Calculated properties

According to PET-MAD-S 1.6 (machine-learned potential), Ru (at 4 GPa) has a lowest q = 0 optical phonon frequency ν_opt (minus sign if imaginary) of 192.3 cm⁻¹.
At the MACE-MPA-0 (machine-learned potential) level, CdZnTe2 in P-4m2 shows a lowest q = 0 optical phonon frequency ν_opt (minus sign if imaginary) of 40.02 cm⁻¹.
At the GFN1-xTB (tight binding) level, Ge3Si in C2/m (-0.8% biaxial strain in the (100) plane) shows a lowest q = 0 optical phonon frequency ν_opt (minus sign if imaginary) of 63.97 cm⁻¹.
At the MACE-MPA-0 (machine-learned potential) level, HfZr2NbO8 in R-3m shows a lowest q = 0 optical phonon frequency ν_opt (minus sign if imaginary) of 77.79 cm⁻¹.
At the PET-OMAD-S (machine-learned potential) level, Pb2SeTe in P4/mmm shows a lowest q = 0 optical phonon frequency ν_opt (minus sign if imaginary) of -34.92 cm⁻¹.
At the Stillinger-Weber (force field) level, HgZn2SeTe2 in P3m1 (+4.5% biaxial strain in the (10-10) plane, other dimensions held) shows a lowest q = 0 optical phonon frequency ν_opt (minus sign if imaginary) of 44.83 cm⁻¹.
According to DFT-PBE, GaAlN2 in Pmc21 has a lowest q = 0 optical phonon frequency ν_opt (minus sign if imaginary) of 139.9 cm⁻¹, a ⟨ε∞⟩ of 5.158 and an orientationally averaged refractive index in the long-wavelength limit of 2.271. Experimentally, Al0.5Ga0.5N (alloy, P63mc) has an electronic permittivity of 4.4 (film, in the basal plane, infrared ellipsometry).
At the DFT-r2SCAN level, TiN in P63/mmc shows a lowest q = 0 optical phonon frequency ν_opt (minus sign if imaginary) of 240.2 cm⁻¹.
At the MACE-MPA-0 (machine-learned potential) level, MgZnSiO4 in Imma shows a lowest q = 0 optical phonon frequency ν_opt (minus sign if imaginary) of 94.87 cm⁻¹.
According to PET-OMAD-S (machine-learned potential), NiSi2 in Fm-3m (-2.4% uniaxial strain along [001]) has a lowest q = 0 optical phonon frequency ν_opt (minus sign if imaginary) of 307.0 cm⁻¹.
According to DFT-PBE, orthorhombic MgGeN2 in Pna21 (-2.25% biaxial strain in the (001) plane) has a lowest q = 0 optical phonon frequency ν_opt (minus sign if imaginary) of 152.0 cm⁻¹, a ⟨ε∞⟩ of 4.943 and an orientationally averaged refractive index in the long-wavelength limit of 2.223.
At the PET-MAD-S 1.6 (machine-learned potential) level, LiCuInS3 in Imm2 shows a lowest q = 0 optical phonon frequency ν_opt (minus sign if imaginary) of -189.1 cm⁻¹.
According to PET-MAD-S 1.6 (machine-learned potential), ThPt2Si2 in I4/mmm (-2.4% biaxial strain in the (100) plane) has a lowest q = 0 optical phonon frequency ν_opt (minus sign if imaginary) of 39.61 cm⁻¹.
According to PET-OMat-S (machine-learned potential), NbCr4C5 in R-3m has a lowest q = 0 optical phonon frequency ν_opt (minus sign if imaginary) of 52.28 cm⁻¹.
According to SevenNet-0 (machine-learned potential), Cd2HgZnTe4 in P3m1 has a lowest q = 0 optical phonon frequency ν_opt (minus sign if imaginary) of 20.53 cm⁻¹.
According to rigid-ion Morse (force field), Ca3Zn2O5 in R-3m has a lowest q = 0 optical phonon frequency ν_opt (minus sign if imaginary) of 70.21 cm⁻¹.
At the WC level, Mg2AgCd in Fm-3m (at 2 GPa) shows a lowest q = 0 optical phonon frequency ν_opt (minus sign if imaginary) of 92.45 cm⁻¹.
According to PET-MAD-S 1.6 (machine-learned potential), SiGe in R3m (+0.5% biaxial strain in the (0001) plane) has a lowest q = 0 optical phonon frequency ν_opt (minus sign if imaginary) of 99.50 cm⁻¹.
At the DFT-PBEsol level, InGaAlP3 in Cm shows a lowest q = 0 optical phonon frequency ν_opt (minus sign if imaginary) of 79.42 cm⁻¹, a ⟨ε∞⟩ of 9.955 and an orientationally averaged refractive index in the long-wavelength limit of 3.155.
At the SevenNet-0 (machine-learned potential) level, Zn3S2Te in I-4m2 (-4.5% biaxial strain in the (001) plane) shows a lowest q = 0 optical phonon frequency ν_opt (minus sign if imaginary) of 45.13 cm⁻¹.
At the DFT-PBEsol level, BaCuSF in P4/nmm shows a lowest q = 0 optical phonon frequency ν_opt (minus sign if imaginary) of 54.69 cm⁻¹, a ⟨ε∞⟩ of 5.748 and an orientationally averaged refractive index in the long-wavelength limit of 2.398.
At the PET-OMat-S (machine-learned potential) level, Mo3IrPt2Si3 in P3m1 shows a lowest q = 0 optical phonon frequency ν_opt (minus sign if imaginary) of 33.26 cm⁻¹.
At the DFT-PBEsol level, cinnabar-type HgTe (-1% biaxial strain in the (0001) plane) shows a lowest q = 0 optical phonon frequency ν_opt (minus sign if imaginary) of 23.55 cm⁻¹.
According to PET-MAD-S 1.6 (machine-learned potential), GeSc2Se2Te2 in I-4m2 has a lowest q = 0 optical phonon frequency ν_opt (minus sign if imaginary) of -97.00 cm⁻¹.
According to PET-MAD-S 1.6 (machine-learned potential), MgHgCu in Imma has a lowest q = 0 optical phonon frequency ν_opt (minus sign if imaginary) of -47.44 cm⁻¹.
According to DFT-PBE, ceria (CeO2) (+4.5% uniaxial strain along [111]) has a lowest q = 0 optical phonon frequency ν_opt (minus sign if imaginary) of 232.4 cm⁻¹, a ⟨ε∞⟩ of 7.918 and an orientationally averaged refractive index in the long-wavelength limit of 2.814. Experimentally, unstrained CeO2 (Fm-3m) has an electronic permittivity of 5.31 (single crystal, transmissivity and reflectivity). Experimentally, unstrained CeO2 (cubic, Fm-3m) has a refractive index of 2.2 (at 5000 nm).
According to PET-OMAD-S (machine-learned potential), Mg2ZnSi2 in P2/c has a lowest q = 0 optical phonon frequency ν_opt (minus sign if imaginary) of 63.18 cm⁻¹.
According to GFN1-xTB (tight binding), WMo3S8 in P-6m2 (remark: doubtful: it relaxed to a cell whose proportions differ from the given one's by over 8%) has a lowest q = 0 optical phonon frequency ν_opt (minus sign if imaginary) of 13.81 cm⁻¹.
At the optB88-vdW level, an atomically thin sheet of MoWTe4 (+1.5% biaxial strain in its plane) shows a lowest q = 0 optical phonon frequency ν_opt (minus sign if imaginary) of 70.13 cm⁻¹.
At the DFT-PBE level, WMoN2 in P3m1 shows a lowest q = 0 optical phonon frequency ν_opt (minus sign if imaginary) of 93.31 cm⁻¹.
At the DFT-PBEsol level, rutile HfO2 in P42/mnm (+1% uniaxial strain along [110]) shows a lowest q = 0 optical phonon frequency ν_opt (minus sign if imaginary) of 96.48 cm⁻¹, a ⟨ε∞⟩ of 4.717 and an orientationally averaged refractive index in the long-wavelength limit of 2.172. In experiments on unstrained HfO2 (phase not stated), the electronic permittivity is 4 (refractive index squared) and the refractive index is 1.95 (infrared).
According to SevenNet-l3i5 (machine-learned potential), FeMnB8 in P2/m has a lowest q = 0 optical phonon frequency ν_opt (minus sign if imaginary) of 61.14 cm⁻¹.